- monoclinic GdBO3 (C2/c, no. 15): DFT-HSE06 computed lowest direct bandgap 6.88 eV, computed Eg (with SOC) 6.72 eV
- trirutile ZnSb2O6: DFT-HSE06 computed lowest direct bandgap 2.85 eV, theoretical density 6.62 g/cm3, decomposition energy (negative if stable) -117 meV atom⁻¹; vs experimental value: band gap 3.35 eV (powder, UV-vis diffuse reflectance), density 6.635 g/cm³ (ordoñezite)
- tetragonal zircon BiVO4 (I41/amd): DFT-HSE06 computed lowest direct bandgap 3.74 eV, computed Eg (with SOC) 3.47 eV
- LiAlSe2 (I-42d): DFT-HSE06 computed lowest direct bandgap 3.97 eV; vs experimental value: LiAlSe2 (Pna21): band gap 3.6 eV (powder, optical band gap)